Crystal; Symmetry; Theory; Volume per atom [Å3/atom]; measured
monoclinic Pb4(BO3)2(SO4); P21/c, #14; r²SCAN; 15; volume 14.55 Å³/atom (294 K, diffraction)
monoclinic ordered Hf0.5Zr0.5Se0.5S2.5; Pm, #6; r²SCAN+rVV10; 21; -
monoclinic V2Ni6Ir; C2/m, #12; r²SCAN; 11; -
hexagonal Mg2MoB6; P6/mmm, #191; r²SCAN; 9; -
Al; Im-3m; r²SCAN; 16; Al (Fm-3m): volume 16.60 Å³/atom (diffraction)
monoclinic CuFe3(PO4)4; Pm, #6; r²SCAN+U; 12; -
orthorhombic Mg3Ru; Pmmn, #59; r²SCAN; 17; -
tetragonal Pr5Ir4Sn10; P4/mbm, #127; r²SCAN; 25; -
tetragonal GdRuAsO; P4/nmm, #129; r²SCAN; 17; -
tetragonal Pt3I8; P41212, #92; r²SCAN+rVV10; 33; -
triclinic C24H22N8O8Zn; P-1, #2; r²SCAN+rVV10; 9; -
orthorhombic Ti3Mo2Si3; Amm2, #38; r²SCAN; 15; -
monoclinic LiMo2O4; C2/c, #15; r²SCAN+U; 12; -
orthorhombic LaIrGe2; Cmcm, #63; r²SCAN; 21; -
orthorhombic Tl2Pu2Cl7; Cmmm, #65; r²SCAN+rVV10; 30; -
monoclinic BeCN2; Cm, #8; r²SCAN+rVV10; 9; -
trigonal CaIn6Sn2; P-3m1, #164; r²SCAN; 27; -
MgNiZn4; Pmma; r²SCAN; 14; -
tetragonal La2W2N5; P4/mmm, #123; r²SCAN; 14; -
monoclinic ScTi2Zn2; C2/m, #12; r²SCAN; 17; -
orthorhombic AsS; P212121, #19; r²SCAN+rVV10; 28; AsS (P21/c): volume 24.97 Å³/atom (293 K, diffraction)
monoclinic Zr2Cr4Co3C3; C2/c, #15; r²SCAN; 12; -
La4SbTe2S; P2/m; r²SCAN+rVV10; 32; -
Y2Fe2C3; C2/m; r²SCAN; 13; -
tetragonal CaCuBN; P4/nmm, #129; r²SCAN; 12; -
monoclinic Ra2AlAmO5; P21, #4; r²SCAN; 17; -
MnTe2; R-3m; r²SCAN+rVV10; 27; MnTe2 (Pa-3): volume 27.89 Å³/atom (diffraction)
Au5Ga2Bi2; P-1; r²SCAN; 23; -
KH2C10O8S4; P-1; r²SCAN; 14; volume 13.72 Å³/atom (293 K, diffraction)
monoclinic NiCu3; C2/m, #12; r²SCAN; 11; -
triclinic C16H12O5; P-1, #2; r²SCAN+rVV10; 9; -
trigonal PtAuIn2; P-3m1, #164; r²SCAN; 21; -